1. monoclinic Co₃IrSi₈ (space group C2/m): PET-OMat-S (machine-learned potential) (remark: without LO-TO splitting) highest optical phonon frequency at Γ 375 1/cm
2. CdI2-type SnSe₂, under 8 GPa pressure: LDA (remark: without LO-TO splitting) highest optical phonon frequency at Γ 245 1/cm
3. rutile-type BeF2 (space group P42/mnm): PBEsol (remark: without LO-TO splitting) highest optical phonon frequency at Γ 717 1/cm
4. orthorhombic Cd₂Zn₂Se₃Te (space group Pmm2), applied [001]–[010] shear of +1.2%: PET-MAD-S 1.6 (machine-learned potential) (remark: without LO-TO splitting) highest optical phonon frequency at Γ 206 1/cm
5. zinc-blende InAs (space group F-43m), -0.8% biaxial strain in the (001) plane: r2SCAN+D3(BJ) (remark: without LO-TO splitting) highest optical phonon frequency at Γ 217 1/cm; vs measured: unstrained InAs (F-43m): highest zone-centre phonon 221.8 cm⁻¹ (polycrystal, 295 K, micro-Raman)
6. orthorhombic PbZrO₃ (space group Amm2), under 6 GPa pressure: PET-OMat-S (machine-learned potential) (remark: without LO-TO splitting) highest optical phonon frequency at Γ 578 1/cm
7. tetragonal Pb₂SeTe (space group P4mm), [001] axis strained uniaxially by -1%: r2SCAN (remark: without LO-TO splitting) highest optical phonon frequency at Γ 101 1/cm
8. α-Ge₃N₄: PET-OMat-S (machine-learned potential) (remark: without LO-TO splitting) highest optical phonon frequency at Γ 850 1/cm; vs measured: Ge3N4 (Fd-3m): highest zone-centre phonon 856 cm⁻¹ (powder, Raman spectroscopy)
9. inverse perovskite Sr₃SnO, -3% strain along the [110] axis, no transverse cell relaxation: PET-MAD-S 1.6 (machine-learned potential) (remark: without LO-TO splitting) highest optical phonon frequency at Γ 281 1/cm
10. Cd2ZnS2Se (space group P3m1): LDA (remark: without LO-TO splitting) highest optical phonon frequency at Γ 329 1/cm
11. fluorite-type CoSi₂ (space group Fm3̄m), (001) plane strained biaxially by +1.6%: rev-vdW-DF2 (remark: without LO-TO splitting) highest optical phonon frequency at Γ 343 1/cm
12. tetragonal NbWAl₆ (space group P4/mmm), under 12 GPa pressure: PBEsol (remark: without LO-TO splitting) highest optical phonon frequency at Γ 416 1/cm